First-principles data

Nb2TiWO8 (niobium titanium tungsten oxide) in Cm, No. 8, -1.5% [001] uniaxial strain by SevenNet-0 (machine-learned potential) → E_strained − E_unstrained 1.221 meV atom⁻¹, uniaxial stress (tension positive) -1.544 GPa
SiC in P-6m2, No. 187 by PBE → mass density 3.645 g cm⁻³, average nearest-neighbor distance ⟨dNN⟩ 2.094 Å, unit-cell edge length a 2.867 Å, cell parameter along the c axis 2.567 Å, minimum Si–neighbor distance d_min 2.094 Å; vs measured: SiC (hexagonal, P63mc): density 3.21 g/cm³ (293 K)
SrPbZr2O6 (strontium lead zirconium oxide) in I-42m, No. 121 by WC → heat of formation -3.1 eV atom⁻¹
TiSiO4 in P21/c, on the lattice of SnSiO4 by r2SCAN → directional harmonic mean hole mass ⟨1/mh*⟩⁻¹ 1.828 m0
InGaBi2 in P4/mmm, +4.5% biaxial strain in the (001) plane by PET-OMat-S (machine-learned potential) (remark: doubtful: it relaxed to a cell whose proportions differ from the given one's by over 8%) → E_strained − E_unstrained 17.22 meV atom⁻¹, average in-plane stress (tensile positive) 2.180 GPa
tetragonal WSi2 by MACE-MPA-0 (machine-learned potential) (remark: without LO-TO splitting) → highest Γ-point phonon frequency 407 1/cm; vs measured: WSi2 (I4/mmm): highest zone-centre phonon 450 cm⁻¹ (film, Raman scattering)
RbGeI3 in Pm-3m, No. 221 by WC → volume 40 A^3/atom; vs measured: volume 43.07 Å³/atom (diffraction)
YSc2GaN4 (yttrium scandium gallium nitride) in P4/mmm, No. 123 by r²SCAN0 → calculated electronic band gap 2.4 eV
HfGeSi in F222, No. 22 by r²SCAN+rVV10 → calculated electronic band gap 0.0 eV
IrCo2NiSi4 (iridium cobalt nickel silicide) in Pm, No. 6 by r2SCAN → density of states within about 0.2 eV of the Fermi energy 0.294 states/eV per atom
BaSe3 (barium selenide) in P-421m, No. 113, +3% [100] uniaxial strain by GW (G₀W₀@PBE) → calculated direct band gap 1.828 eV; vs measured: unstrained BaSe3 (P-421m): smallest direct gap 1.7 eV (powder, optical absorption edge)
SnGe3 in Cm, +3% shear strain between [001] and [100] by PBE → calculated electronic band gap 0.0 eV
intermetallic Li2MgSn in P63/mmc, No. 194, in the Li2MgPb lattice by PBEsol → C44 14.63 GPa, Poisson's ratio from the Hill-averaged bulk and shear moduli 0.188, speed of sound (longitudinal, polycrystalline) 4.396 km s⁻¹, shear sound speed (polycrystalline) 2.726 km s⁻¹, Debye temperature from elastic wave velocities 319.0 K
TaSiC2 in P63mc, No. 186 by rSCAN (remark: doubtful: it includes the strain energy of another functional's geometry) → heat of formation -0.1 eV atom⁻¹
ordered Si0.5Ge0.5 in Pmna, No. 53, -3% (001) biaxial strain by Tersoff (force field) (remark: without LO-TO splitting) → highest Γ-point phonon frequency 540 1/cm; vs measured: Si0.5Ge0.5 (diamond-type random alloy, Fd-3m): highest zone-centre phonon 490 cm⁻¹ (film, 300 K, Raman scattering)
In7NP3As3 in Imm2, No. 44, +0.75% (001) biaxial strain by SevenNet-l3i5+D3(BJ) (machine-learned potential) → E_strained − E_unstrained 0.744 meV atom⁻¹, average in-plane stress (tensile positive) 0.634 GPa
rhombohedral BiAlO3 in R3c, at 2.5 GPa by PBE → volume 11 A^3/atom
α-GeTe in R3m by PBEsol (remark: without LO-TO splitting) → highest Γ-point phonon frequency 114 1/cm; vs measured: highest zone-centre phonon 122 cm⁻¹ (rhombohedral, A1 mode, Raman)
ordered Sn0.75Ge0.25O2 in P2, No. 3, +2% [010] uniaxial strain by PBE → E_strained − E_unstrained 2.279 meV atom⁻¹, uniaxial stress (tension positive) 2.982 GPa
Sc2ReO5 (scandium rhenium oxide) in P4/n, No. 85 by HSE06 → calculated direct band gap 1.450 eV
matlockite (PbFCl) in P4/nmm, -4.5% uniaxial strain along [001], other dimensions held by PBEsol (remark: without LO-TO splitting) → highest Γ-point phonon frequency 303 1/cm
gamma-TeO2, +2.4% [100] uniaxial strain by PBE → unit-cell edge length a 4.584 Å, b-axis lattice constant 5.106 Å, cell parameter along the c axis 8.799 Å, mass density 5.147 g cm⁻³, average nearest-neighbor distance ⟨dNN⟩ 1.898 Å, shortest Te–neighbor distance in the first coordination shell 1.882 Å; vs measured: TeO2 (P212121): a = 4.351, b = 4.898, c = 8.576 Å (diffraction, on the paper's own axes); unstrained TeO2 (tetragonal, P41212): density 5.99 g/cm³ (298 K, X-ray density)
CaHfAs2 (calcium hafnium arsenide) in R-3m, No. 166, -0.5% (0001) biaxial strain by PBEsol → density of states within about 0.2 eV of the Fermi energy 0.162 states/eV per atom, mean Fermi speed 6.502 10⁵ m/s, E_strained − E_unstrained 0.498 meV atom⁻¹, average in-plane stress (tensile positive) -0.693 GPa
HfSnO4 (hafnium tin oxide) in Cmmm, No. 65, +1% [001] uniaxial strain by PBE → unit-cell edge length a 6.820 Å, b-axis lattice constant 6.879 Å, cell parameter along the c axis 3.255 Å, mass density 7.855 g cm⁻³, average nearest-neighbor distance ⟨dNN⟩ 2.095 Å, shortest Hf–neighbor distance in the first coordination shell 2.093 Å